When Na3TaSe2Po2 (Fmm2) is calculated with PET-MAD-S 1.6 (machine-learned potential) (remark: without LO-TO splitting), the ω_max(Γ) is 288 1/cm.

We ran PET-OMat-S (machine-learned potential) on monoclinic VSr3O4 (P2/c) and found that its average volume per atom is 15.7 Å^3/atom.

We ran HISS on hexagonal BiAl2Ni3 (P-6m2) and found that its average volume per atom is 15.3 Å^3/atom.

When orthorhombic RuFeMn2 (Pmm2) (under 4 GPa) is calculated with HSE06, the DOS near E_F (about ±0.2 eV) is 0.759 states/eV per atom and the Fermi-surface average of v_F is 4.199 10⁵ m/s.

We ran HSE06 on tetragonal Sr4SbBiO (I4mm) and found that its B_0 is 39 GPa.

As measured, GaTe (C2/m) has a highest zone-centre phonon of 284 cm⁻¹ (Raman scattering). We ran PET-OMat-S (machine-learned potential) on rocksalt GaTe (Fm-3m) (remark: without LO-TO splitting) and found that its ω_max(Γ) is 68 1/cm.

When monoclinic VTiC (P21/m) is calculated with r2SCAN, the calculated density is 5.171 g/cm^3, the mean nearest-neighbour (NN) spacing is 2.046 Å, the a-axis lattice constant is 4.692 Å, the unit-cell edge length b is 2.933 Å, the lattice parameter c is 5.177 Å and the conventional unit cell angle β is 92.72 deg.

We ran HSE06 on monoclinic TaNa3Se3S (Cm) and found that its computed bandgap energy is 3.15 eV.

When rhombohedral InLi2RbBr6 (R-3) is calculated with PBEsol, the effective mass of electrons is 0.61 m_e.

We ran MS-B86bl on ZrPtPdZn (Imm2) and found that its average volume per atom is 16.3 Å^3/atom.

We ran r2SCAN on tetragonal Ga3NSb2 (I-4m2) (remark: without LO-TO splitting) and found that its ω_max(Γ) is 370 1/cm.

When Cs2Pb2STe2 (C2/m) is calculated with LDA (remark: doubtful: it includes the strain energy of another functional's geometry), the formation energy is -0.68 eV per atom.

When trigonal TlYGeI6 (P312) is calculated with PBEsol, the computed bandgap energy is 2.53 eV.

When L10 PtZn is calculated with r2SCAN+SOC, the DOS near E_F (about ±0.4 eV) is 0.211 states/eV per atom.

When monoclinic LuAcNa2S4 (P2/m) is calculated with PBEsol, the reciprocal of the direction-averaged inverse hole effective mass is 0.621 m_e, the G_VRH is 26.56 GPa, the polycrystalline Young's modulus (Hill) is 66.19 GPa, the Hill-averaged Poisson ratio is 0.246 and the aggregate compressional wave velocity V_P is 3.974 km/s.

When tetragonal AuZr2Y (P4mm) is calculated with r2SCAN, the DOS near E_F (about ±0.2 eV) is 1.060 states/eV per atom, the Fermi-surface average of v_F is 2.280 10⁵ m/s, the Drude plasma energy ħω_p averaged over directions is 3.069 eV, the Drude ħω_p (ab-plane component) is 3.426 eV, the c-axis Drude plasma frequency is 2.187 eV and the ρ_0λ averaged over transport directions is 15.76 10⁻¹⁶ Ω m².

When orthorhombic GaSc3N4 (Cmmm) ((010) biaxial strain, ε_∥ = -1.5%, ε_⊥ = 0) is calculated with PET-OMAD-S (machine-learned potential) (remark: without LO-TO splitting), the ω_max(Γ) is 701 1/cm.

We ran HSE06 on orthorhombic AlIn3SbAs3 (Pmm2) and found that its wavenumber of the lowest-lying optical phonon at the Brillouin zone centre (negative if imaginary) is 53.44 1/cm.

When rhombohedral AlZr2N (R3m) (in the unit cell of Zr2GaN) is calculated with r2SCAN, the basal-plane ρλ is 13.74 10⁻¹⁶ Ω m² and the (ρλ)_c is 23.71 10⁻¹⁶ Ω m².

When trigonal CaRbSbI6 (P312) (+1.5% isotropic strain within the (0001) plane) is calculated with LDA (remark: doubtful: it relaxed to a cell whose proportions differ from the given one's by over 8%), the E(ε) − E(0) is 1.596 meV atom⁻¹ and the average in-plane normal stress (+ tensile, − compressive) is 0.412 GPa.

When orthorhombic Mo3Ta2 (Fmmm) is calculated with LDA, the average volume per atom is 15.9 Å^3/atom.

When HRhS2 (Pmn21) is calculated with rVV10, the computed min. direct gap is 0.429 eV.

We ran LDA on tetragonal CuAgV3 (I4mm) and found that its average volume per atom is 13.0 Å^3/atom.

When hexagonal Ti4C2SSe (P-6m2) is calculated with MACE-MPA-0 (machine-learned potential), the G_VRH is 123.8 GPa, the polycrystalline Young's modulus (Hill) is 298.4 GPa, the second-order elastic constant C11 is 341.3 GPa, the second-order elastic constant C12 is 82.90 GPa, the second-order elastic constant C13 is 90.87 GPa and the second-order elastic constant C33 is 308.2 GPa.

As measured, unstrained GeS2 (I-42d) has a volume of 22.88 Å³/atom (diffraction). We ran HISS on tetragonal GeS2 (I-42d) (+1.5% isotropic strain within the (001) plane) and found that its average volume per atom is 24.3 Å^3/atom.

We ran PBEsol on monoclinic PbSn2STe2 (Cm) and found that its highest zone-center phonon frequency of the computed cell is 178.8 1/cm.

When B2 RuV (Pm-3m) is calculated with WC (remark: doubtful; without LO-TO splitting), the ω_max(Γ) is 96 1/cm.

When Sr2LuFeO6 (Fm-3m) is calculated with HSE06 (remark: not the ground state), the average volume per atom is 12.6 Å^3/atom.

When rhombohedral Ga4CdP4Se (R3m) (under uniaxial strain of +1% in the [0001] direction) is calculated with PBEsol, the average volume per atom is 21.5 Å^3/atom.

When orthorhombic Zn2MgSrH4F4 (Cmmm) is calculated with optB86b-vdW (remark: doubtful: it includes the strain energy of another functional's geometry), the formation energy is -1.60 eV per atom.

When tetragonal CaHgC4N4S4 (I-4) is calculated with r2SCAN+SOC, the formation energy is -0.18 eV per atom.

When tetragonal GaNi2Ta (P4/mmm) is calculated with MS0, the DOS near E_F (about ±0.2 eV) is 0.674 states/eV per atom and the Fermi-surface average of v_F is 4.799 10⁵ m/s.